Calculated properties

| compound | symmetry | system | functional | remark | result | measured |
|---|---|---|---|---|---|---|
| RhLaSi3 | I4mm | - | r²SCAN | - | mean atomic volume 18 Å^3/atom | - |
| AuNa2Sb | Cmcm | - | HSE | - | mean atomic volume 26 Å^3/atom | volume = 25.62 Å³/atom (diffraction) |
| SnNaP | P63mc | - | r²SCAN | - | minimum direct band gap in r2SCAN (starting point of the model) 1.63 eV | - |
| hexagonal Rb3Sb | - | - | r²SCAN+rVV10 | - | net magnetization 0.0 Bohr magnetons per atom | - |
| RbCsBr4Cl2 | Pmn21 | spin-restricted | r²SCAN+rVV10 | - | mass density 3.65 g cm⁻³; atomisation energy per atom 2.45 eV atom⁻¹ | - |
| YTe | P4/nmm | - | isotropic Eliashberg theory in PBEsol | - | isotropic Eliashberg T_c 0.4 K | YTe (Fm-3m): superconducting temperature = 1.02 K |
| W2MoTc | Fm-3m | - | anisotropic Eliashberg theory in PBEsol | - | critical temperature within the anisotropic Migdal–Eliashberg formalism 9.5 K | - |
| chalcopyrite GaCuTe2 | - | - | r²SCAN+rVV10 | - | mass density 5.99 g cm⁻³; atomisation energy per atom 3.36 eV atom⁻¹ | density = 5.99 g/cm³ (chalcopyrite), cohesive energy = 3.239 eV per atom (heat of atomization) |
| ZnAg4Tm2Li2 | C2/m | - | a learned potential, quasi-harmonic to first order, on a structure that the potential relaxed and DFT didn't | - | MLIP-predicted CLTE at T = 300 K, averaged over the three axes 20.2 ppm/°C; average Grüneisen parameter at 300 K from a machine-learning potential 1.86; MLIP-predicted isochoric thermal pressure coefficient at 300 K 3.93 MPa/K | - |
| 2H-PbI2 | - | - | vdW-DF3-opt2 | - | net magnetization 0.0 Bohr magnetons per atom | - |
| LiNa2PO4 | I-42m | - | r²SCAN+rVV10 | - | formation energy from the elements -2.4 eV atom⁻¹ | - |
| cubic BiLi3 | - | - | HSE | - | ε_s 25 | - |
| PNF2 | Cmc21 | - | HSE | - | calculated VBM–CBM gap 7.6 eV | - |
| Be3TaBO7 | R3m | - | r²SCAN | - | highest piezoelectric coupling k² for thickness-longitudinal vibration 0.4 %; highest longitudinal piezoelectric charge constant 1.4 pC/N; e_33,max 0.40 C/m²; largest transverse piezoelectric stress coefficient e31,f of a film clamped in plane 0.38 C/m²; piezoelectric voltage coefficient g_33 along the direction of its maximum 13.7 mV m/N; maximum energy harvesting figure of merit e31,f²/ε 1.6 GPa | - |
| AcKO2 | P63/mmc | - | r²SCAN | - | bulk modulus 61 GPa; rigidity modulus 26 GPa; Young's modulus of elasticity 69 GPa | - |
| InSb2Se4Br | C2/m | - | r²SCAN+rVV10 | - | net magnetization 0.0 Bohr magnetons per atom | - |
| NbTiBa2O5S | P4mm | - | r²SCAN | - | mean atomic volume 15 Å^3/atom | - |
| Tl2TiF6 | Fm-3m | - | r²SCAN+rVV10 | - | frequency of the highest optical mode at q = 0 neglecting LO–TO splitting 596 cm⁻¹; wavenumber of the most intense Raman band in the 120–400 cm⁻¹ region 257 cm⁻¹; differential Raman cross-section per unit volume of the most intense peak between 120 and 400 cm⁻¹ 117.4 10⁻⁹ per cm and steradian; total Raman scattering efficiency in the 120–400 cm⁻¹ range (excluding LO modes) 117.4 10⁻⁹ per cm and steradian; area of the dominant Raman band in the 120–400 cm⁻¹ window normalised to the whole-spectrum area 60 % | - |
| CsH | Pm-3m | carriers: holes | PBEsol, with the gap widened to HSE06's | - | ε_∞ (scissor-corrected to the HSE06 gap) 3.4; static dielectric constant ε_0 with a scissor correction to the HSE06 gap 14.2 | - |
| NbTlS2 | P63/mmc | - | r²SCAN | - | net magnetization 0.0 Bohr magnetons per atom | - |
| AlGa2Zr | I4/mmm | - | r²SCAN | - | net magnetization 0.0 Bohr magnetons per atom | - |
| TiBeP2 | P3m1 | - | r²SCAN | - | formation energy from the elements -0.7 eV atom⁻¹ | - |
| VAgTeO5 | P21/c | - | r²SCAN | - | formation energy from the elements -1.6 eV atom⁻¹ | - |
| beta-BiAgSe2 | - | - | r²SCAN+rVV10 | - | formation energy from the elements -0.3 eV atom⁻¹ | BiAgSe2 (P-3m1): formation enthalpy = -94.1 kJ/mol (298 K, EMF) |
| Bi2LaO4I | P4/mmm | - | r²SCAN+D4 | without LO-TO splitting | highest optical phonon frequency at Γ 506 cm⁻¹ | - |
| InSbTe3 | R3m | - | r²SCAN+rVV10 | - | mass density 6.40 g cm⁻³; ΔE vs. competing phases 12 meV per atom; atomisation energy per atom 2.85 eV atom⁻¹ | - |
| InTi2N MAX phase | - | - | r²SCAN | - | logarithmic average phonon frequency ω_log in r2SCAN 27.7 meV; intrinsic London penetration depth 70 nm; coherence length ξ of the defect-free superconductor calculated with the r2SCAN functional 324 nm; Fermi-surface variation of the superconducting energy gap Δ calculated with r2SCAN 119 %; twice the first moment of the Eliashberg function α²F(ω) in r2SCAN 537 meV² | - |
| Ag2K2BH4 | R3m | - | r²SCAN+rVV10 | - | net magnetization 0.0 Bohr magnetons per atom | - |
| VCaNaO4 | Cmcm | - | r²SCAN | without LO-TO splitting | highest optical phonon frequency at Γ 911 cm⁻¹ | - |
| Hg4Li3 | I-43d | - | r²SCAN+rVV10 | - | net magnetization 0.0 Bohr magnetons per atom | - |
| RhK3As | P4/nmm | - | r²SCAN, from the optical spectrum | - | plasma frequency of the Drude term 3.00 eV | - |
| HgIF | Pmmn | - | r²SCAN | - | r2SCAN electronic dielectric constant 4.98 | - |